Calculated properties

Calculations on Cd3MgZn2O6 (P31m) with r²SCAN+D3(BJ)-ATM yield an average electron effective mass of 0.17 mₑ. Calculations on KLaS₄Si (P2₁/m) (under uniaxial strain of -0.5% in the [100] direction) with r2SCAN yield a volume per atom of 26 Å^3/atom. Calculations on Al₃Ga₂InN₆ (P3m1) (biaxially strained by -1.6% in the (101̄0) plane) with LDA yield a computed E_g of 1.3 eV. With rSCAN, we obtain for rock-salt HgTe (Fm-3m) (started as P3121) (remark: doubtful: the cell's symmetry or starting geometry may have kept it from a lower structure) a computed E_g of 0.0 eV. In experiments on HgTe (F-43m), the band gap is 0.0 eV (300 K). Calculations on CrMoN₄W₂ (Cm) (biaxially strained by +0.75% in the (100) plane) with PBE (remark: doubtful) yield a longest center-to-vertex distance in the Cr coordination polyhedron of 2.205 Å and an ε_⊥ (normal to the (100) plane) of -0.430 %. With optB86b-vdW, we obtain for Mo₃PtTe₈ (Pmm2) a density of states N(E) averaged over approximately E_F ± 0.4 eV of 0.395 states/eV per atom. Calculations on AuIn₈Pd (C222) with PBEsol yield an enthalpy of formation of -0.2 eV/atom. With PBE, we obtain for HfZrNbN3 (P3m1) a density of states N(E) averaged over approximately E_F ± 0.4 eV of 0.353 states/eV per atom. Calculations on GeN₄Si₂ (Pm) with GLLB-SC yield a computed E_g of 5.7 eV. Calculations on Cl₃CsTl (Fm3̄m) (under uniaxial strain of -1% in the [111] direction) with PET-OMAD-S (machine-learned potential) yield a volume per atom of 34 Å^3/atom. Calculations on CMo₂ (Pbcn) (under 2.5 GPa) with LDA yield a lattice parameter a of 4.679 Å, a b of 5.951 Å, a lattice parameter c of 5.136 Å, a ρ_calc of 9.471 g/cc, a mean NN distance of 2.071 Å and a shortest C–neighbor distance in the first coordination shell of 2.071 Å. When CMo2 (Pbcn) is measured, a = 4.731 Å (powder XRD, on the paper's own axes). When CMo2 (orthorhombic, Pbcn) at ambient pressure is measured, the density is 9.18 g/cm³ (298 K). Calculations on Si₂TiZr (Pmmm) (under 16 GPa) with optB88-vdW yield a computed E_g of 0.0 eV.